Simulation summary

compound; space group; system; method; remark; result; lab value
trigonal BaBiCd2Sb; #156; -; revPBE; doubtful: it includes the strain energy of another functional's geometry; formation energy -0.51 eV per atom; -
rhombohedral InGaAl2O6 (indium gallium aluminum oxide); #146; Si on the Ga site, 1 in 4; PBE; -; "lattice constant a 5.069 Å; lattice constant c 13.63 Å; mean distance from the doped site to its 6 nearest neighbours 1.838 Å; change in volume per atom -0.172 %"; -
tetragonal Ta2Se (tantalum selenide); #129; -; r2SCAN+D3(BJ); -; density of states within about 0.4 eV of the Fermi level 0.512 states/eV per atom; -
tetragonal LiAgGa2Te4 (lithium silver gallium telluride); #82; Mn on the Ag site, 1 in 4; r2SCAN; -; "net spin moment of the cell 4.08 μB; largest spin moment on one atom 4.188 μB"; -
α-Ta; -; (001) facet, 14.8 Å film; EAM (force field); -; surface energy 2.28 J/m²; Ta (bcc, Im-3m): mean surface energy = 2.9 J/m² (value for 0 K)
Hf2ZrC3; P-3m1; -; MACE-MPA-0 (machine-learned potential); -; formation energy -0.98 eV per atom; -
beta-OPb; -; isolated sheet, 2 layers; HSE03; -; calculated smallest direct gap 3.405 eV; bulk OPb (P4/nmm): smallest direct gap = 2.84 eV (300 K, optical absorption)
L10 FePt; -; (110) facet, 3.8 Å film; PBEsol; -; surface energy 2.46 J/m²; -
tetragonal CaISbSr; #123; (110) facet, 9.9 Å film; r2SCAN+D3(BJ); -; ionization energy 3.66 eV; -
4H-Ge; P63/mmc; (0001) surface, 19.7 Å film, hydrogen-capped; PBE; -; work function 4.31 eV; -
Co; -; thin (001)-oriented layer, about 14 Å thick; PBE; -; magnetic moment 1.64 μB per atom; -
orthorhombic Al2AsBi2In2P; #35; -; PBEsol; -; energy of mixing from InAlAsBi and InAlPBi in the Pmm2 structure 0.460 meV/atom; -